Crystal, Symmetry, System, Theory, Calculated smallest direct gap [eV], experiment
indium aluminum nitride InAl2N3, No. 156, uniaxial [0001] strain of +3%, DFT (r2SCAN), 1.279, -
potassium barium phosphide KBaP, No. 216, -, TASK, 2.536, -
rhombohedral BN, -, (0001)-plane biaxial strain: +2%, DD-RSH-CAM, 7.103, "BN (hexagonal (layered), P63/mmc): smallest direct gap 6.42 eV (film, 300 K, photocurrent excitation spectroscopy)"
chalcopyrite ZnGeAs2, I-42d, -2% uniaxial strain along [100], DFT-PBEsol, 0.153, "unstrained ZnGeAs2 (chalcopyrite, I-42d): band gap 1.15 eV (300 K)"
Sn3S5Se, No. 157, (0001)-plane biaxial strain: -0.75%, r²SCAN+D3(BJ), 1.864, -
ordered Mg0.2Cd0.8S0.4Te0.6, No. 160, -, hybrid DFT (HSE06), 0.967, -
ordered Ge0.5Si0.5O2, No. 65, (001)-plane biaxial strain: +1%, r²SCANh, 4.844, -
barium cadmium telluride Ba4CdTe5, No. 139, -, hybrid DFT (HSE06), 1.555, -
AlN, R3m, at 5 GPa, hybrid DFT (HSE06), 5.814, "AlN (F-43m): smallest direct gap 5.93 eV (film, spectroscopic ellipsometry)"
zincblende Si0.5Ge0.5, -, uniaxial [110] strain of +2.25%, DD-r²SCANH, 2.163, -
PbGeO4, No. 109, -, hybrid DFT (HSE06), 1.432, -
rubidium magnesium silver telluride RbMgAgTe2, No. 119, uniaxial [001] strain of -0.5%, GW (G₀W₀@HSE06), 2.869, -
strontium magnesium arsenide SrMg2As2, No. 164, -, DFT-PBEsol, 1.528, -
CuGa3Sb2Te2, No. 115, cell parameters taken from CuGa3As2Te2, DFT-PBEsol, 0.278, -
yttrium silver oxide Y3AgO6, No. 10, -, DD-PBE0+SOC, 2.787, -
Mo2SSeTe2, R3m, -, DFT (LDA), 0.853, -
ordered Hg0.5Zn0.5S0.5Se0.5, No. 160, -, hybrid DFT (HSE06), 0.683, -
hafnium ruthenium iodide HfRuI6, No. 162, "(0001) biaxial strain, ε_∥ = +1.5%, ε_⊥ = 0", r²SCAN+D3(BJ), 1.488, -
ordered In0.2Ga0.2Al0.6P, No. 44, (001)-plane biaxial strain: -1%, rMS-RPBEl, 1.852, -
LaNiSb, F-43m, -, hybrid DFT (HSE06), 1.471, -
ordered AlAs0.8Sb0.2, No. 82, -, r²SCAN0, 3.244, -
sodium tin aluminum fluoride NaSnAlF6, No. 1, -, DD-r²SCANH, 8.197, -
magnesium titanium oxide Mg2TiO4, No. 164, strained +1.5% in shear between [1-100] and [0001], hybrid DFT (HSE06), 6.046, -
ordered Sc0.5Ga0.5N, No. 12, -, DFT (r2SCAN), 1.835, -
CsLiS, P63/mmc, -, DFT-PBEsol, 2.299, -
GeSb2Se4, No. 166, -, hybrid DFT (HSE06), 0.419, -
wurtzite ZnTe, P63mc, -, DD-r²SCANH, 2.469, "ZnTe (P63mc): band gap 2.3 eV (nanostructure, micro-photoluminescence of single nanowires at room temperature)"
AsAt3, No. 148, under an applied pressure of 6 GPa, r²SCAN+rVV10, 1.373, -
2H-AgInO2, -, -, DFT-PBEsol, 1.025, "AgInO2 (3-layer polytype, R-3m): smallest direct gap 3.0 eV (powder, diffuse reflectance)"
B3As2Sb, I-4m2, "+2% biaxial strain in the (001) plane, other dimensions held", PBEsol+D3(BJ), 0.820, -
K2HfTeO6, Fm-3m, -1.2% uniaxial strain along [001], B3PW91, 4.607, -
ordered Mg0.25Cd0.75Te, No. 156, -, evGW0@r²SCAN, 2.145, -